galena (PbS) [Fm-3m] was studied in PBEsol, where its cell parameter a equals 5.902 angstrom, its density ρ equals 7.731 g/cm^3, its average nearest-neighbour interatomic distance equals 2.951 angstrom, its minimum first-shell distance around Pb equals 2.951 angstrom and its distance from Pb to its farthest first-shell neighbor equals 2.951 angstrom. In the lab, PbS (Fm-3m) shows a = 5.93 Å (rock salt, 298 K) and a density of 7.5 g/cm³ (cubic).

matlockite-type CaClF (pressure: 2.5 GPa) was studied in PBEsol, where its cell parameter a equals 3.811 angstrom, its lattice constant c equals 6.638 angstrom, its density ρ equals 3.255 g/cm^3, its average nearest-neighbour interatomic distance equals 2.511 angstrom, its minimum first-shell distance around Ca equals 2.318 angstrom and its distance from Ca to its farthest first-shell neighbor equals 2.318 angstrom. Experiment gives CaClF (P4/nmm) at ambient pressure a = 3.894, c = 6.818 Å.

Within r2SCAN, Cu5Pt [Cmmm, #65] (+1% uniaxial strain parallel to [001]) is found to have a cell parameter a of 3.683 angstrom, a cell parameter along the b axis of 10.73 angstrom, a lattice constant c of 3.711 angstrom, a density ρ of 11.61 g/cm^3, an average nearest-neighbour interatomic distance of 2.540 angstrom and a minimum first-shell distance around Pt of 2.599 angstrom.

Within PBEsol, ordered GaAl0.5In0.5O3 [R3, #146] is found to have a cell parameter a of 5.069 angstrom, a lattice constant c of 13.59 angstrom, a density ρ of 6.215 g/cm^3 and an average nearest-neighbour interatomic distance of 1.932 angstrom.

HfMnV [Imma, #74] (+2% uniaxial strain parallel to [001]) was studied in PBE, where its cell parameter a equals 5.008 angstrom, its cell parameter along the b axis equals 5.090 angstrom, its lattice constant c equals 7.196 angstrom, its density ρ equals 10.30 g/cm^3, its average nearest-neighbour interatomic distance equals 2.661 angstrom and its minimum first-shell distance around Hf equals 2.945 angstrom.

cubic Cl3CsGe was studied in PBEsol, where its cell parameter a equals 5.202 angstrom, its density ρ equals 3.679 g/cm^3 and its average nearest-neighbour interatomic distance equals 2.817 angstrom. As measured, it has a = 5.475 Å (cubic, 448 K). As measured, Cl3CsGe (hexagonal) has a density of 3.15 g/cm³ (298 K).

YInO3 [R32] was studied in PBE, where its cell parameter a equals 5.668 angstrom, its lattice constant c equals 15.18 angstrom, its density ρ equals 5.936 g/cm^3 and its average nearest-neighbour interatomic distance equals 2.200 angstrom.

Co3MgO12Ti4 [Im-3, #204] was studied in PBE+U, where its cell parameter a equals 7.465 angstrom.